compound & symmetry & case & method & remark & volume [Å^3/atom] & experiment \\
\hline
CsCl-type ThBi & - & - & MACE-MPA-0 (machine-learned potential) & - & 30.7 & - \\
In$_{2}$Al$_{3}$PAs$_{4}$ & Imm2 & - & WC & - & 24.8 & - \\
Hg$_{2}$Mg$_{5}$S$_{4}$Se$_{3}$ & R3m & - & HSE & - & 25.1 & - \\
Cr$_{2}$Ru & P$\bar{3}$m1 & - & GGA-PBEsol & doubtful & 12.2 & - \\
PuRu$_{3}$C & Pm$\bar{3}$m & - & PET-OMat-S (machine-learned potential) & - & 14.4 & - \\
AsSeBr & P63mc & - & PET-OMAD-S+D3(BJ) (machine-learned potential) & - & 23.7 & - \\
Mg$_{2}$Zr$_{2}$PdAuIn$_{2}$ & P$\bar{4}$m2 & - & SevenNet-l3i5 (machine-learned potential) & - & 20.2 & - \\
Li$_{3}$NbO$_{4}$ & I$\bar{4}$3m & - & r²SCAN & - & 9.2 & volume 9.30 Å³/atom (295 K, diffraction) \\
orthorhombic Ti$_{3}$Sn & - & - & DFT-LDA & - & 16.8 & - \\
Mg2SnS4 & I-42m & +2.4% biaxial strain in the (100) plane & HSE & - & 26.0 & - \\
TaPt$_{6}$Sn & P4/mmm & - & r²SCAN & - & 16.0 & - \\
Pb$_{2}$CdSnSe$_{2}$S$_{2}$ & Pm & - & GGA-PBEsol & - & 24.9 & - \\
Ag$_{2}$SnS$_{2}$Te & Cmc2$_{1}$ & uniaxial strain ∥ [100]: +1.5% & r²SCAN & - & 27.3 & - \\
AgGaSe$_{2}$ & P$\bar{4}$m2 & - & PET-OMat-S (machine-learned potential) & - & 25.8 & AgGaSe2 (I-42d): volume 24.42 Å³/atom (diffraction) \\
LaCoSi2 & Cmcm & - & GGA-PBEsol & - & 17.4 & - \\
BaZnGa$_{2}$Ge & F222 & I$\bar{4}$m2 ordered phase & GGA-PBEsol & - & 21.7 & - \\